Computed values

| formula | symmetry | system | method | remark | result | measured |
|---|---|---|---|---|---|---|
| HfZr<sub>3</sub>CN<sub>3</sub> | Amm2, orthorhombic | - | PET-OMat-S (machine-learned potential) | without LO-TO splitting | top zone-centre optical mode 603 1/cm | - |
| chalcopyrite BeGeP<sub>2</sub> | - | - | PET-OMat-S (machine-learned potential) | - | cell volume per atom 17.7 Å³/atom | - |
| manganese mercury sulfide (MnHgS<sub>2</sub>) | P-4m2, tetragonal | - | PET-OMat-S (machine-learned potential) | not the ground state | enthalpy of formation -0.34 eV/atom | - |
| mercury zinc sulfide (HgZnS<sub>2</sub>) | P3m1, trigonal | - | PET-MAD-S 1.6 (machine-learned potential) | without LO-TO splitting | top zone-centre optical mode 323 1/cm | - |
| zirconium titanium nitride (ZrTi<sub>4</sub>N<sub>5</sub>) | C2/m, monoclinic | -3% uniaxial strain along [010], other dimensions held | LDA | - | density of states within about 0.2 eV of the Fermi energy 0.379 states/eV per atom | - |
| indium gallium selenide (In<sub>3</sub>GaSe<sub>4</sub>) | - | atomically thin sheet, +4.8% uniaxial strain in its plane, at right angles to a shortest lattice vector, other dimensions held | HSE06@PBE | - | theoretical E<sub>g</sub>^dir 1.724 eV | - |
| CoRhAl intermetallic | P3m1, trigonal | - | WC | - | net spin moment 0.34 μ_B/atom | - |
| MgTiTa2O8 | P2 | - | PBEsol | - | lowest q = 0 optical phonon frequency ν<sub>opt</sub> (minus sign if imaginary) 99.98 1/cm | - |
| vanadium cobalt phosphide (V<sub>2</sub>CoP) | I-4, tetragonal | - | PBE | - | net spin moment 0.00 μ_B/atom | - |
| TaWS2Se2 | P3m1 | +1.5% uniaxial strain along [11-20] | PBE+D3(BJ) | - | a 3.293 Å; cell parameter along the c axis 12.34 Å; crystallographic density D<sub>x</sub> 8.337 g/cc; ⟨d<sub>NN</sub>⟩ 2.475 Å; smallest first-neighbour distance of sulfur 2.421 Å; largest S–ligand distance in the first coordination shell 2.459 Å | - |
| 4H-silicon carbide | - | -1.5% biaxial strain in the (10-10) plane | PBE | - | average electron effective mass 0.35 m0 | unstrained SiC (4H, P63mc): electron mass 0.36 m_e (conductivity) |
| KLiHI | P4mm | +1.5% biaxial strain in the (100) plane | PBE+D3(BJ) | - | cell volume per atom 26.9 Å³/atom | - |
| Al2SeS | P63mc | - | LDA | - | energy relative to the ordered P-3m1 structure 0.207 meV/atom | - |
| La<sub>2</sub>GeBr<sub>2</sub> | R-3m, rhombohedral | - | MACE-MPA-0+D3(BJ) (machine-learned potential) | - | lowest q = 0 optical phonon frequency ν<sub>opt</sub> (minus sign if imaginary) 57.64 1/cm | - |
| Na<sub>2</sub>La<sub>2</sub>Si<sub>3</sub>O<sub>10</sub> | I4/mmm, tetragonal | -2.4% biaxial strain in the (001) plane | r2SCAN+D3(BJ) | - | theoretical band gap 2.76 eV | - |
| wurtzite boron phosphide | - | - | PBEsol | - | cell volume per atom 11.6 Å³/atom | BP (F-43m): volume 11.68 Å³/atom (diffraction) |